First-principles data

SCAN gives GeSnS3Se [Pm, #6] a calculated band gap of 0.6 eV.

GGA-PBEsol gives W3Ag [Cmmm] a calculated band gap of 0.0 eV.

r2SCAN+rVV10 predicts that ScAgZnAl [F-43m, #216] (remark: doubtful: the average over energy may be far from the value at the Fermi level itself, and can even change the other way) has a near-Fermi-level density of states (DOS, window half-width ≈ 0.2 eV) of 0.282 states/eV per atom.

BEEF-vdW gives ZrAuAl [P63/mmc, #194] (-3% uniaxial strain along [11-20]) a near-Fermi-level density of states (DOS, window half-width ≈ 0.2 eV) of 0.888 states/eV per atom, a strain energy E_s of 6.827 meV/atom and a uniaxial stress (tension positive) of -3.573 GPa.

SG4 predicts that Sn2Ge7Si3 [P3m1, #156] (+3% shear strain between [1-100] and [11-20]) (remark: without LO-TO splitting) has a highest Γ-point phonon frequency of 445 cm-1.

HSE predicts that MoVTe4 [P-6m2, #187] has a maximum local spin moment of 1.439 μB.

GGA-PBEsol predicts that Zn3Se2Te [Imm2, #44] has a polycrystalline shear wave velocity of 2.212 km s⁻¹ and a Θ_D (elastic) of 254.7 K.

r²SCAN gives Nb5Mo [Cmmm, #65] a cell length a of 4.528 Å, a b of 14.18 Å, a length of lattice vector c of 3.282 Å, a mass per unit volume of 8.834 g/cm3 and an average distance from each atom to its closest neighbor of 2.797 Å.

DD-r2SCANH gives ilmenite-type zinc tin trioxide [R-3, #148] (-3% biaxial strain in the (0001) plane) a calculated band gap of 4.7 eV. Experimentally, unstrained ZnSnO3 (R-3) has an optical gap of 3.7 eV (at an unstated temperature, by optical absorption).

r²SCAN gives In2AlAs3 [P-3m1, #164] (remark: doubtful) a near-Fermi-level density of states (DOS, window half-width ≈ 0.2 eV) of 0.456 states/eV per atom.

GGA-PBEsol gives CsLiCdTe2 [I-4m2] a Θ_D (elastic) of 160.6 K.

rVV10 gives ZrW2S5Se [Cm, #8] (at 4.5 GPa) a lowest zone-centre optic mode frequency (negative when imaginary) of 46.77 cm-1.